DFT results

compound & symmetry & system & method & remark & result & observed \\
\hline
cadmium selenide CdSe & - & two-dimensional (2D) nanosheet & HSE06 & - & calculated Eg^dir 2.358 eV & - \\
scandium indium aluminum nitride Sc2InAlN4 & P2/m & - & LDA & without LO-TO splitting & highest optical phonon frequency at Γ 694 cm^-1 & - \\
Mg2TiGeO6 & R3 & - & PBE & - & hole effective mass (harmonic mean over directions) 1.624 mₑ & - \\
Ge2YGaTe5 & R3m & - & rev-vdW-DF2 & - & volumetric mass density 5.930 g cm⁻³; average nearest-neighbor distance 2.887 angstrom; cell parameter a 4.177 angstrom; unit-cell edge length c 52.36 angstrom; avg. NN distance at the Y site (6 neighbors) 3.055 angstrom & - \\
Si3Ge2Sn & P3m1 & under biaxial strain of +3.6% in the (0001) plane & PBE & - & cell volume per atom 25 Å^3/atom & - \\
yttrium selenide Y2Se3 & R-3m & - & PBE+D3(BJ) & - & Voigt–Reuss–Hill shear modulus 17.89 GPa; Young's modulus (Voigt–Reuss–Hill average) 45.50 GPa; stiffness matrix element C11 84.66 GPa; stiffness matrix element C12 23.03 GPa; stiffness matrix element C13 14.92 GPa & - \\
niobium oxide NbO2 & I41/amd & - & SCAN & doubtful: it includes the strain energy of another functional's geometry & ΔEf -2.6 eV atom⁻¹ & NbO2 (I41/a): formation enthalpy = -799.3 kJ/mol (298 K) \\
GeSc2Se2Te2 & Pmm2 & under biaxial strain of +1.5% in the (010) plane & PBE & - & cell volume per atom 27 Å^3/atom & - \\
niobium ruthenium iridium oxide NbRu2IrO8 & Cmm2 & +1% axial strain in the [001] direction & LDA & - & calculated bandgap 0.0 eV & - \\
Mg3ZnGe2O8 & R-3m & - & AM05 & - & cell volume per atom 10 Å^3/atom & - \\
Ag9InSn2 intermetallic & P2 & - & PBEsol & - & volumetric mass density 10.12 g cm⁻³; cell parameter a 5.690 angstrom; lattice parameter b 5.086 angstrom; unit-cell edge length c 7.557 angstrom; interaxial angle β in the conventional cell 97.17 °; avg. NN distance at the Ag site (12 neighbors) 2.944 angstrom & - \\
Zr4Al3 & P6/mmm & -1.2% biaxial strain in the (0001) plane & EAM (force field) & doubtful: it relaxed to a cell whose proportions differ from the given one's by over 8% & cell volume per atom 20 Å^3/atom & - \\
In4P2AsSb & P-4m2 & at a pressure of 2 GPa & MACE-MPA-0 (machine-learned potential) & - & cell volume per atom 29 Å^3/atom & - \\
L12 Pt3Mn & Pm-3m & - & PBEsol & - & cell volume per atom 15 Å^3/atom & volume = 14.83 Å³/atom (diffraction) \\
Hf4P2Se3SCl2 & - & two-dimensional (2D) nanosheet & PBEsol & doubtful & ionisation energy 5.3 eV & - \\
thorium copper germanide ThCu2Ge2 & I4/mmm & - & PBEsol & - & frequency of the lowest Γ-point optical mode (negative values denote imaginary frequencies) -43.58 cm^-1 & - \\